At the r2SCAN level, AlBP2 (space group Pmn21) shows an energy of formation of -0.36 eV/atom.
According to PBEsol, Hf2Mo2CN3 (space group P4/mmm) has a calculated band gap of 0.00 eV.
According to PET-OMat-S (machine-learned potential), ScErO₂ (space group No. 166) (remark: without LO-TO splitting) has a top optical phonon of 628 cm-1.
At the HSE06 level, In₂RuFeSc₂ (space group No. 38) shows a calculated band gap of 0.71 eV.
According to MACE-MPA-0 (machine-learned potential), PdV (space group No. 123) has a volume of 14.2 Å³/atom.
According to PBEsol, In4AlSb5 (space group I-4m2) (+2.25% shear strain between [110] and [001]) has an energy relative to the unstrained cell of 1.436 meV/atom and a shear stress of 0.620 GPa.
According to BEEF-vdW, Au₂BaO₄ (space group No. 88) (uniaxial strain ε = +1.2% along [001]) has an energy relative to the unstrained cell of 1.002 meV/atom and a uniaxial stress, positive in tension of 1.734 GPa.
According to HSE06, Ca2AgAu5Ga4 (space group Immm) has a volume of 19.7 Å³/atom.
According to PBEsol, Cd6S3Se2Te (space group R3m) has a lowest optical phonon at the zone centre (negative if imaginary) of 19.54 cm⁻¹, a mean lattice thermal conductivity at 300 K of 3.741 W/(m K), a lattice thermal conductivity across the c axis at 300 K of 4.137 W/(m K), a lattice thermal conductivity along the c axis at 300 K of 2.950 W/(m K) and a mean lattice thermal conductivity at 300 K with a single isotope of each element of 3.811 W/(m K).
According to HSE06, HfZnN₂ (space group No. 122) (+2.4% biaxial strain in (001), no Poisson relaxation) has a calculated smallest direct gap of 3.901 eV.
According to PET-OMAD-S (machine-learned potential), Rh₄TiZn₃ (space group No. 123) (fixed Al₃TiRh₄ cell) (remark: without LO-TO splitting) has a top optical phonon of 271 cm-1.
At the r2SCAN+D3(BJ) level, SrAgO2 (space group C2/m) (-1.2% uniaxial strain along [001]) (remark: without LO-TO splitting) shows a top optical phonon of 526 cm-1.
According to AM05, RbMgBiBr6 (space group P312) (remark: doubtful: it relaxed to a cell whose proportions differ from the given one's by over 8%) has a hole mass (harmonic mean over directions) of 2.190 m_e.
According to PBEsol, Ag₂BaGeS₄ (space group No. 23) has a volume of 22.9 Å³/atom. Experiment gives Ag2BaGeS4 (I-42m) a volume of 23.36 Å³/atom (diffraction).
At the HSE06+D3 level, BS (space group Fmm2) shows a density of 2.603 g/cm³, a mean distance to the nearest neighbour of 1.827 Å, a lattice constant a of 3.015 Å, a lattice constant b of 13.90 Å, a lattice constant c of 5.218 Å and a mean distance from the S site to its 3 nearest neighbours of 1.930 Å.
According to PBEsol, Sn2ClF5 (space group I4mm) has a calculated smallest direct gap of 3.165 eV.
At the AM05 level, RbIF (space group No. 139) (remark: without LO-TO splitting) shows a top optical phonon of 270 cm-1.
At the SevenNet-l3i5 (machine-learned potential) level, Heusler NbRu2Ga (space group Fm-3m) shows a volume of 15.0 Å³/atom.
According to PBEsol, SrCa5Se6 (space group C2/m) (remark: without LO-TO splitting) has a top optical phonon of 243 cm-1.
According to HISS, Mg₃MnSe₄ (space group No. 111) (remark: doubtful) has a hole mass (harmonic mean over directions) of 0.747 m_e.
At the r2SCAN level, Ga4AlN4Sb (space group R3m) shows a lowest optical phonon at the zone centre (negative if imaginary) of 33.10 cm⁻¹.
According to HSE12s, SrCO3 (space group R3m) has an elastic constant C13 of 30.92 GPa, an elastic constant C33 of 57.69 GPa, an elastic constant C44 of 24.24 GPa, a Poisson's ratio (Hill average) of 0.258, a longitudinal speed of sound in a polycrystal of 5.149 km/s and a transverse speed of sound in a polycrystal of 2.942 km/s. Experiment gives SrCO3 (Pnma) a longitudinal speed of sound of 5.3 km/s (isotropic average from Brillouin elastic constants) and a transverse speed of sound of 2.8 km/s (isotropic average from Brillouin elastic constants).
At the SG4 level, Ag₂ThSr₂S₅ (space group No. 12) (remark: without LO-TO splitting) shows a top optical phonon of 306 cm-1.
At the LDA level, zinc-blende BiIn shows a density of states within about 0.4 eV of the Fermi level of 0.123 states/eV per atom and a highest zone-centre vibration of the computed cell of 149.9 cm⁻¹.